NbPt (space group Pmma), (100) surface, 11.5 Å film; GAM; calculated energy band gap 0.00 eV; vs observed: bulk NbPt (phase not stated): band gap = 0 eV (a metal, no gap)
Sc5Zn4Al (space group P4/mmm), (101) surface, 6.5 Å film; HSE; calculated energy band gap 0.00 eV
PdGa (space group P213, #198); r²SCAN; calculated energy band gap 0.00 eV
V3Mo2Pd (space group P4/mmm), (101) surface, 8.7 Å film; SOGGA; calculated energy band gap 0.00 eV
CaRu4Sn6 (space group I-42m, #121); rMS-RPBEl; calculated energy band gap 0.00 eV
KHCl2 (space group C2/m, #12); HSE; calculated energy band gap 6.59 eV
D023 ZrAl3 (space group I4/mmm), (100) surface, 10.0 Å film; DFT-LDA; calculated energy band gap 0.00 eV; vs observed: bulk ZrAl3 (tetragonal, I4/mmm): band gap = 0 eV (a metal, no gap)
Sn4Hg2Se2STe3 (space group Pm, #6); PBE0-1/3; calculated energy band gap 1.82 eV
Ti4PdAu (space group P4/mmm, #123); WC; calculated energy band gap 0.00 eV
Al2O3 (aluminium oxide) (space group P21/c, #14), (001) facet, 10.1 Å film; HSE12s; calculated energy band gap 4.56 eV; vs observed: bulk Al2O3 (R-3c): band gap = 8.8 eV
Zn2SiF8 (space group C2/m, #12), (100) facet, 8.7 Å film; HSE; calculated energy band gap 6.40 eV
Ba3Mg4La (space group P4/mmm, #123), (110) facet, 8.8 Å film; HSEsol; calculated energy band gap 0.00 eV
Zr4TiN5 (space group I4/m, #87), (110) facet, 15.1 Å film; HSE03; calculated energy band gap 0.00 eV
Mg2Cd2S3Se (space group Amm2); GGA-PBEsol; calculated energy band gap 1.60 eV
FeCo5Ni2 (space group I4/mmm), (100) surface, 3.5 Å film; r2SCAN+rVV10; calculated energy band gap 0.00 eV
KHSe3 (space group P-1, #2), (001) facet, 12.6 Å film; HSEsol; calculated energy band gap 1.78 eV